Computed values

Within r2SCAN, Na3Sr2CaSb2Bi (Amm2) is found to have a unit-cell parameter a of 4.837 Å, a lattice parameter b of 14.09 Å and a unit-cell parameter c of 8.280 Å.
Zr substituting for Y (site 1 of 3) in Y7Rh3 (P63mc) (1 in 28) was studied in r2SCAN, where its unit-cell parameter a equals 9.779 Å, its unit-cell parameter c equals 6.232 Å, its average distance from the impurity site to the 3 nearest atoms equals 2.677 Å and its change in cell volume per atom equals -0.755 %.
Within r2SCAN, Mn substituting for Ag (2-fold site) in AgSbS2 (P-1) (1 in 8) is found to have a unit-cell parameter a of 4.671 Å, a lattice parameter b of 6.831 Å, a unit-cell parameter c of 13.21 Å, an average distance from the impurity site to the 2 nearest atoms of 2.389 Å and a change in cell volume per atom of 0.012 %.
Bismuth at the tin position (Bi_Sn) in Sn2Pt9Sc (P4/mmm) (1 out of 4) was studied in r2SCAN, where its unit-cell parameter a equals 4.022 Å, its unit-cell parameter c equals 12.11 Å, its average distance from the impurity site to the 12 nearest atoms equals 2.891 Å and its change in cell volume per atom equals 1.337 %.
Within PBEsol, CuCo2Ru3 (Amm2) is found to have a unit-cell parameter a of 4.141 Å, a lattice parameter b of 2.623 Å, a unit-cell parameter c of 13.40 Å, a D_calc of 11.06 g/cm3, an average nearest-neighbor distance of 2.523 Å and a shortest interatomic distance of 2.486 Å.
Ga2InAuLa (Imm2) was studied in r2SCAN, where its unit-cell parameter a equals 4.385 Å, its lattice parameter b equals 4.498 Å, its unit-cell parameter c equals 11.22 Å, its D_calc equals 8.853 g/cm3, its average nearest-neighbor distance equals 2.723 Å and its shortest interatomic distance equals 2.482 Å.
P substituting for N in Co8N (Fm-3m) (1 in 4) was studied in r2SCAN, where its unit-cell parameter a equals 7.250 Å, its average distance from the impurity site to the 6 nearest atoms equals 2.069 Å and its change in cell volume per atom equals 3.299 %.
Within PBEsol, LaCo2Pt2Si (Cmmm) is found to have a unit-cell parameter a of 5.491 Å, a lattice parameter b of 8.497 Å, a unit-cell parameter c of 4.014 Å, a D_calc of 11.97 g/cm3, an average nearest-neighbor distance of 2.509 Å and a mean interatomic distance between platinum and its 8 nearest neighbouring atoms of 2.621 Å.
Within PBEsol, Ga substituting for Mn in EuCu3Mn4O12 (Im-3) (1 in 8) (remark: not the ground state) is found to have a unit-cell parameter a of 7.200 Å, an average distance from the impurity site to the 6 nearest atoms of 1.963 Å and a change in cell volume per atom of 0.537 %.
Within r2SCAN, InCd2CuSe4 (Cm) is found to have a unit-cell parameter a of 15.67 Å, a lattice parameter b of 4.220 Å and a unit-cell parameter c of 7.292 Å.
Within r2SCAN, Al substituting for Bi in SrBi2O6 (P-31m) (1 in 6) is found to have a unit-cell parameter a of 5.486 Å, a unit-cell parameter c of 5.356 Å, an average distance from the impurity site to the 6 nearest atoms of 1.894 Å and a change in cell volume per atom of -3.722 %.
La3Ti2N6 (I4/mmm) was studied in r2SCAN, where its unit-cell parameter a equals 3.957 Å, its unit-cell parameter c equals 20.43 Å, its D_calc equals 6.190 g/cm3, its average nearest-neighbor distance equals 2.112 Å and its shortest interatomic distance equals 1.892 Å.
monoclinic zirconium oxide was studied in HSE06, where its unit-cell parameter a equals 5.150 Å, its lattice parameter b equals 5.198 Å, its unit-cell parameter c equals 5.322 Å and its conventional unit cell angle β equals 99.56 degrees. In the lab, it shows a = 5.151, b = 5.212, c = 5.317 Å (high-resolution neutron powder diffraction, on the paper's own axes).
Within r2SCAN, indium at the yttrium position (In_Y) in ZrYN2 (P4/mmm) (1 out of 8) is found to have a unit-cell parameter a of 3.335 Å, a unit-cell parameter c of 4.708 Å, an average distance from the impurity site to the 6 nearest atoms of 2.333 Å and a change in cell volume per atom of -0.783 %.
LuAgSn (P31m) was studied in r2SCAN, where its unit-cell parameter a equals 7.278 Å and its unit-cell parameter c equals 4.417 Å.
Within r2SCAN, cobalt at the nickel position (Co_Ni) in GaNi2O4 (I4_1/amd) (1 out of 8) is found to have a unit-cell parameter a of 5.772 Å, a unit-cell parameter c of 8.206 Å, an average distance from the impurity site to the 6 nearest atoms of 1.910 Å and a change in cell volume per atom of -0.486 %.